With optB88-vdW, we obtain for a substitutional bismuth impurity at the magnesium site in MgZnCl4 (#12) (biaxial strain: +1.6%, strain plane: (100) ({0001} in the hexagonal basis), doping level: 1 in 6) (remark: doubtful: it includes the strain energy of another functional's geometry) a substitutional energy of 5.2 eV.
Calculations on NiAs-type AlP (with -0.5% equibiaxial strain applied parallel to (0001)) with DFT-PBEsol yield a unit cell dimension a of 3.552 Å and a c of 5.773 Å.
Calculations on the (11-20) surface of Ga2NAs (P3m1) (5.4 Å film) with PET-OMAD-S (machine-learned potential) yield a γ_surf of 0.4 J/m^2.
With revPBE, we obtain for ZrGe2Si3N8 (R-3m) a formation energy of -0.4 eV per atom.
With PET-OMAD-S (machine-learned potential), we obtain for Al3PN2 (#36) a mean atomic volume of 13 Å3/atom.
With DFT-PBEsol, we obtain for Hf substituting for Ti in TiAl2 (I41/amd) (1 in 8) an electronic DOS in a window of about ±0.4 eV centered on the Fermi energy of 0.441 states/eV per atom.
With DFT-PBE, we obtain for an atomically thin sheet of 1T-HfS2 (2-layer stack) an electron affinity χ of 5.1 eV.
With DFT-PBE, we obtain for Sc3Al2N5 (#12) a shortest nearest-neighbor distance of 2.025 Å.
With optB88-vdW, we obtain for a substitutional tantalum impurity at the hafnium site in WHfSTe3 (#156) (sublattice concentration 1/4) an electronic DOS in a window of about ±0.4 eV centered on the Fermi energy of 0.477 states/eV per atom.
Calculations on a neutral magnesium self-interstitial in MgZnO2 (#156) (36-atom host supercell) with HSE06@PBE yield a calculated widest DOS gap near the Fermi level E_F of 1.790 eV and a calculated gap between the highest occupied and lowest unoccupied levels of 1.790 eV. In the lab, Mg0.5Zn0.5O (alloy) shows a band gap of 4.5 eV (film, metastable solid solution).
With DFT-PBEsol, we obtain for HfTiO4 (C2/m) a unit cell dimension a of 10.78 Å, a lattice parameter b of 3.907 Å and a c of 7.688 Å.
Calculations on cuprostibite (Cu2Sb) with MACE-MPA-0 (machine-learned potential) yield a formation energy of 0.0 eV per atom. As measured, it has a formation enthalpy of -12 kJ/mol (thermochemical compilation).
With DFT-PBEsol, we obtain for LaTe2 (#28) a mean atomic volume of 31 Å3/atom. Experiment gives LaTe2 (P4/nmm) a volume of 31.74 Å³/atom (diffraction).
With PBE+D3(BJ), we obtain for an atomically thin sheet of Cu2Bi2Al2S3Cl8 (#176) (2-layer stack) an ionisation energy of 6.2 eV.
With DFT-HSE06, we obtain for Sb4Te5Se (Cm) (remark: doubtful: the gap is so narrow that the bands may be crossed or inverted) a calculated bandgap of 0.1 eV.
With DFT-PBE, we obtain for a (100)-oriented CaMnSi surface (#129) (t_film = 7.9 Å) a mean nearest-neighbor separation of 2.546 Å, a distance between the top and bottom atomic planes of the slab of 6.311 Å and a shortest nearest-neighbor distance of 2.288 Å.